Within DFT (r2SCAN), cubic Rb2Se is found to have a V/N of 43.5 Å³/atom. Experimentally, Rb2Se (Fm-3m) has a volume of 42.97 Å³/atom (diffraction).
Al3NiPt (P3m1, #156) was studied in DFT (r2SCAN), where its phonon-induced electrical resistivity parallel to the basal plane at room temperature equals 4.995 uOhm cm, its phonon contribution to the c-axis resistivity at room temperature equals 7.828 uOhm cm, its total EPC strength λ equals 0.155 and its electron mean free path λ (300 K) equals 30.00 nm.
CsCl-type ZnY ((001) biaxial strain, ε = +1%) was studied in AM05, where its V/N equals 22.1 Å³/atom. In the lab, unstrained ZnY (Pm-3m) shows a volume of 22.56 Å³/atom (diffraction).
TaW3 (Pm-3m) was studied in PET-OMAD-S (machine-learned potential) (remark: without LO-TO splitting), where its highest Γ-point phonon frequency equals 208 cm-1.
TiTaCu2 (Fm-3m) was studied in EAM (force field), where its V/N equals 14.5 Å³/atom.
Within DFT-PBEsol, AlB2-type TiB2 (-1.2% uniaxial deformation along [1-100]) is found to have a D(E) averaged from about 0.2 eV below to about 0.2 eV above EF of 0.124 states/eV per atom, a Drude plasma energy ħω_p averaged over directions of 3.667 eV, an orientationally averaged ρλ figure of merit of 22.86 10⁻¹⁶ Ω m², an E(ε) − E(0) of 2.502 meV per atom and a uniaxial stress (tension positive) of -8.028 GPa.
CaCN2 (R-3m, #166) ((0001) biaxial strain, ε = -0.8%) was studied in DFT (r2SCAN), where its CBM effective mass equals 0.59 m₀.
Within HSEsol, orthorhombic FeSe2 is found to have a calculated band gap of 1.47 eV. As measured, it has a band gap of 0.9 eV.
InB3N4 (P-43m, #215) was studied in DFT-PBEsol, where its V/N equals 8.0 Å³/atom.
Within DFT (LDA), HgBaO2 (R-3m, #166) ((0001) biaxial strain, ε = -1.5%) is found to have an E(ε) − E(0) of 2.197 meV per atom and a mean biaxial stress (tension positive) of -1.087 GPa.
TiZr2TaN4 (P4/mmm, #123) was studied in PET-OMat-S (machine-learned potential), where its C44 equals 94.86 GPa, its νH equals 0.292, its polycrystalline longitudinal sound velocity equals 7.117 km/s, its polycrystalline transverse sound velocity equals 3.856 km/s and its Debye temperature from elastic constants equals 572.4 K.
Within DFT-PBEsol, L12 TiPd3 (Pm-3m) (+1.6% uniaxial strain along [001]) is found to have a phonon-induced electrical resistivity parallel to the basal plane at room temperature of 12.63 uOhm cm, a phonon contribution to the c-axis resistivity at room temperature of 11.37 uOhm cm, a total EPC strength λ of 0.069 and an electron mean free path λ (300 K) of 42.97 nm.